First-principles data

WC run on ordered Mg0.5Zn0.5O (No. 115) finished: calculated band gap = 1.9 eV; vs experiment: Mg0.5Zn0.5O (alloy): band gap 4.5 eV (film, metastable solid solution)
PBEsol run on rhombohedral Al4C3 (R-3m), +1% uniaxial strain along [0001] finished: energy relative to the unstrained cell = 1.241 meV/atom, uniaxial stress, positive in tension = 3.477 GPa
r²SCAN run on PbSe2O5 (P21/c), -1% uniaxial strain along [010] finished: calculated band gap = 3.6 eV
PET-OMAD-S (machine-learned potential) run on VMoN2 (No. 166) finished: bulk modulus = 320 GPa
SevenNet-l3i5 (machine-learned potential) run on CeNO4 (No. 141) finished: volume = 12 Å³ per atom
MACE-MPA-0 (machine-learned potential) run on La3Si2N3O4 (Immm) finished: bulk modulus = 169 GPa
rVV10 run on WMoS2Te2 (P-6m2), -4.5% uniaxial strain along [1-100], other dimensions held (remark: without LO-TO splitting) finished: highest zone-center phonon = 396 cm⁻¹
MS2 run on SnS2, nanosheet finished: electron affinity = 5.0 eV
PBEsol run on Ag3Cu3Sn2 (No. 38), -1.6% biaxial strain in the (001) plane finished: longest distance from Ag to its first shell of neighbours = 3.147 Å, strain normal to the (001) plane = 2.195 %
MACE-MPA-0 (machine-learned potential) run on ordered Sn0.2Ge0.7Si0.1 (No. 160) finished: bulk modulus = 63 GPa
rSCAN run on Ge2SiC (No. 25) finished: density of states within about 0.4 eV of the Fermi level = 0.122 states/eV per atom
PET-MAD-S 1.6 (machine-learned potential) run on WP (No. 186) finished: elastic constant C11 = 126.6 GPa, elastic constant C12 = 75.79 GPa, elastic constant C13 = 125.5 GPa, elastic constant C33 = 385.1 GPa, elastic constant C44 = 0.24 GPa
PET-OMAD-S (machine-learned potential) run on AgGaS2 (No. 31) finished: volume = 21 Å³ per atom; vs experiment: AgGaS2 (I-42d): volume 21.15 Å³/atom (diffraction)
rev-vdW-DF2 run on WMo2ReS8 (No. 25), +1.2% uniaxial strain along [010] finished: calculated band gap = 0.0 eV
PBEsol run on GdCu5 (No. 191) finished: density of states at the Fermi level = 0.623 states/eV per atom, spin polarisation near the Fermi level = 7.54 %
PBE+D3(BJ) run on Ta2Mo2O11 (No. 166), +2.25% uniaxial strain along [11-20], other dimensions held finished: electron effective mass = 0.72 electron masses
PBEsol run on FeB (Pnma), -1% uniaxial strain along [001] finished: lattice constant a = 5.331 Å, lattice constant b = 2.950 Å, lattice constant c = 3.918 Å, density = 7.185 g/cm³, mean distance to the nearest neighbour = 1.947 Å, shortest distance from Fe to its first shell of neighbours = 2.102 Å; vs experiment: FeB (Pnma): a = 5.501, b = 2.948, c = 4.06 Å (powder X-ray diffraction, on the paper's own axes); unstrained FeB (Pnma): density 6.706 g/cm³ (X-ray)
r2SCAN+rVV10 run on FePdNi2 (No. 160) finished: calculated band gap = 0.0 eV
TPSS run on Nb4CN3 (No. 25) finished: volume = 11 Å³ per atom
r²SCAN run on ZrSiO4 (No. 65) (remark: without LO-TO splitting) finished: highest zone-center phonon = 857 cm⁻¹; vs experiment: ZrSiO4 (zircon, tetragonal, I41/amd): highest zone-centre phonon 1008 cm⁻¹ (Raman spectroscopy)
PBE run on Na2HgSn (F-43m) finished: density of states within about 0.2 eV of the Fermi level = 0.157 states/eV per atom, mean Fermi velocity = 8.044 10⁵ m/s
PBEsol run on ordered Ga0.8Al0.2N (No. 82) finished: formation energy = -0.8 eV per atom
PBE run on beta-NiAl, +0.5% biaxial strain in the (001) plane finished: volume = 12 Å³ per atom; vs experiment: unstrained NiAl (Pm-3m): volume 11.96 Å³/atom (diffraction)
LDA run on HgGaSSe, nanosheet, +1% biaxial strain in its plane (remark: doubtful) finished: work function = 6.1 eV